{"formula": "alpha-calcium difluoride", "case": "-1.5% uniaxial deformation along [111]", "xc": "HSE12s", "computed energy gap [eV]": 10.0, "measured": "unstrained CaF2 (Fm-3m): band gap = 12.0 eV (298 K)"}
{"formula": "NbMo₃Ru₄", "sg": "#187", "xc": "PBEsol", "density [g/cm3]": 11.19, "mean distance to the closest neighbouring atom [Å]": 2.687, "a [Å]": 2.755, "lattice constant c [Å]": 17.72, "average distance from the Nb site to its 12 nearest neighbors [Å]": 2.790}
{"formula": "CdIr₂Sn₂", "sg": "#164", "case": "biaxially strained by +1% in the (0001) plane", "xc": "HSE06", "DOS near EF (about ±0.2 eV) [states/eV per atom]": 0.322, "elastic strain energy [meV/atom]": 2.795, "direction-averaged in-plane stress σip (positive for tension) [GPa]": 2.290}
{"formula": "YVS₄", "sg": "#2", "xc": "rVV10", "bulk modulus B [GPa]": 23}
{"formula": "Ca₃Ag₂Zn", "sg": "#65", "xc": "PBEsol", "bulk modulus B [GPa]": 41}
{"formula": "TiVMoRu", "sg": "F-43m", "xc": "RPA@r2SCAN", "E_form [eV atom⁻¹]": -0.3}
{"formula": "C40 tungsten silicide", "case": "+0.8% uniaxial deformation along [112̄0]", "xc": "r2SCAN", "volume per atom [Å3/atom]": 13, "measured": "unstrained WSi2 (I4/mmm): volume = 13.48 Å³/atom (diffraction)"}
{"formula": "Sr2H4SeS3", "sg": "Cm", "case": "-3% uniaxial strain along [001], other dimensions held", "xc": "GW (G0W0 from r2SCAN)", "computed energy gap [eV]": 5.4}
{"formula": "Ba₂BO₃Br", "sg": "#164", "xc": "HSE06", "computed energy gap [eV]": 4.9}
{"formula": "CaZnGe", "sg": "#194", "xc": "BEEF-vdW", "DOS near EF (about ±0.2 eV) [states/eV per atom]": 0.193}
{"formula": "TiCu₄Al₃", "sg": "#139", "xc": "HSE06", "remark": "doubtful: it relaxed to a cell whose proportions differ from the given one's by over 8%", "DOS near EF (about ±0.2 eV) [states/eV per atom]": 0.267}
{"formula": "cristobalite-type boron arsenate", "case": "biaxially strained by -1.2% in the (110) plane", "xc": "rSCAN", "computed energy gap [eV]": 5.3}
{"formula": "InGa₄Sb₅", "sg": "#160", "case": "at a pressure of 4.5 GPa", "xc": "PBEsol", "remark": "without LO-TO splitting", "ω_max(Γ) [cm-1]": 239}
{"formula": "LaLuO3", "sg": "Pnma", "xc": "PBEsol", "remark": "without LO-TO splitting", "ω_max(Γ) [cm-1]": 624}
{"formula": "h-TiAl₂", "case": "biaxially strained by -1% in the (100) plane", "xc": "HSE03", "frequency of the lowest Γ-point optical mode (negative values denote imaginary frequencies) [cm-1]": 222.8}
{"formula": "Sb4O2S2TeSe", "sg": "Cm", "xc": "r2SCAN+D3(BJ)", "maximum zone-centre vibrational frequency of the computational cell [cm-1]": 593.4, "ΔH_mix relative to Sb₂OSSe (C2/m) and Sb₂OSTe (C2/m) [meV/atom]": 2.728}
{"formula": "Sr₂ZnTe₂F₂", "sg": "#115", "case": "biaxially strained by +1.2% in the (100) plane", "xc": "HSE06", "computed direct band gap [eV]": 2.526}
{"formula": "La₄Y₂SnSiC₂", "sg": "#139", "xc": "PBEsol", "DOS near EF (about ±0.4 eV) [states/eV per atom]": 0.537, "Voigt–Reuss–Hill shear modulus [GPa]": 47.03, "Hill Young's modulus EH [GPa]": 116.2, "maximum zone-centre vibrational frequency of the computational cell [cm-1]": 449.5, "ν_VRH": 0.236, "longitudinal sound speed in the polycrystalline material [km/s]": 4.779}
{"formula": "Sr₂ScO₃Cl", "sg": "#129", "xc": "PBEsol", "elastic Debye temperature θD [K]": 422.6}
{"formula": "InTe", "sg": "R-3m", "xc": "r2SCAN+D3(BJ)", "volume per atom [Å3/atom]": 36, "measured": "InTe (Fm-3m): volume = 29.22 Å³/atom (diffraction)"}
{"formula": "Na₂H₂ClF₃", "sg": "#6", "xc": "MACE-MPA-0 (machine-learned potential)", "remark": "without LO-TO splitting", "ω_max(Γ) [cm-1]": 1744}
{"formula": "CdSnO₂", "sg": "#122", "xc": "PBEsol", "remark": "without LO-TO splitting", "ω_max(Γ) [cm-1]": 413}
{"formula": "PbZn₂Te₃", "sg": "#44", "xc": "GAM", "orientationally averaged effective hole mass (harmonic average) [m_e]": 0.417}
{"formula": "In₄S₂Te₃Se", "sg": "#1", "xc": "PBEsol", "computed energy gap [eV]": 0.9}
{"formula": "Sr2CaO3", "sg": "P-3m1", "case": "+1% biaxial strain in the (0001) plane, other dimensions held", "xc": "rSCAN", "elastic strain energy [meV/atom]": 2.172, "direction-averaged in-plane stress σip (positive for tension) [GPa]": 2.312}
{"formula": "HgSbOSe", "sg": "C2", "xc": "r2SCAN", "orientationally averaged effective hole mass (harmonic average) [m_e]": 0.734}
{"formula": "CsSrBiBr6", "sg": "P312", "case": "-1.6% biaxial strain in the (11-20) plane", "xc": "PET-OMat-S+D3(BJ) (machine-learned potential)", "volume per atom [Å3/atom]": 42}
{"formula": "SrCd₂Ge₂", "sg": "#139", "xc": "MS-B86bl", "DOS near EF (about ±0.2 eV) [states/eV per atom]": 0.398}
{"formula": "zircon-type bismuth orthovanadate", "xc": "PET-OMAD-S (machine-learned potential)", "volume per atom [Å3/atom]": 14, "measured": "volume = 14.63 Å³/atom (diffraction)"}
{"formula": "ZrVN", "sg": "P3m1", "xc": "MACE-MPA-0 (machine-learned potential)", "frequency of the lowest Γ-point optical mode (negative values denote imaginary frequencies) [cm-1]": 90.01}
{"formula": "ZnPb₂SnTe₄", "sg": "#10", "xc": "PBEsol", "elastic Debye temperature θD [K]": 176.0}
{"formula": "CsIrS₂", "sg": "#160", "xc": "MVS", "computed energy gap [eV]": 2.1}